Simulation summary

With r²SCAN+U, we obtain for Na₄Ni₅O₁₀ (P-1, triclinic) a calculated VBM–CBM gap of 0.7 eV.

Calculations on HoCuAl (P-62m) with DFT-r2SCAN yield a cell volume per atom of 19 Å3/atom.

Calculations on Co₃C (Pnma, orthorhombic) with DFT-r2SCAN yield an altermagnetic (AM) stabilisation energy ΔE = min(E_non-AM) − min(EAM) of -80.4 meV per magnetic atom.

Calculations on V₃CAs (Cmcm, orthorhombic) with DFT-PBEsol yield a ΔHf of -0.6 eV atom⁻¹.

Calculations on the (10-10) surface plane of β-Zr₂N₂S with r²SCAN+rVV10 yield a surface energy σ of 1.5 J/m2.

Measurements on SnO2 (P42/mnm) find a formation enthalpy of -580.7 kJ/mol (tetragonal, 298 K). With DFT-r2SCAN, we obtain for rutile SnO₂ (P4₂/mnm, tetragonal) a ΔHf of -1.9 eV atom⁻¹.

Calculations on C15 TiCo₂ (Fd-3m, cubic) with DFT-r2SCAN yield a compression modulus of 178 GPa.

Calculations on In₂V₂O₇ (Fd-3m, cubic) with r²SCAN+U yield a cell volume per atom of 11 Å3/atom.

With r²SCAN+rVV10, we obtain for the (111) surface plane of Tl₂BiSbTe₄ (P2/m, monoclinic) an E_vac − E_VBM of 4.6 eV.

Calculations on the (001) surface plane of K₃Co₂F₇ (I4/mmm, tetragonal) with DFT-r2SCAN yield an E_vac − E_VBM of 3.4 eV.

As measured, MgGeO3 (R-3) has a bulk modulus of 180 GPa (single crystal, high-pressure single-crystal X-ray diffraction). Calculations on ilmenite-type MgGeO₃ with DFT-r2SCAN yield a compression modulus of 188 GPa.

Calculations on Ti₅Sb (Cmmm, orthorhombic) with r²SCAN+DMFT at 600 K with a fixed double counting, paramagnetic yield a paramagnetic DMFT band gap of 0.0 eV, a m*/m_band (DMFT) of 1.31, a linear specific-heat coefficient γ (DMFT, per f.u.) of 23.4 mJ/(mol K²), a DMFT instantaneous local magnetic moment of 1.682 μ_B and a long-time μ_loc (DMFT) of 0.46 μ_B.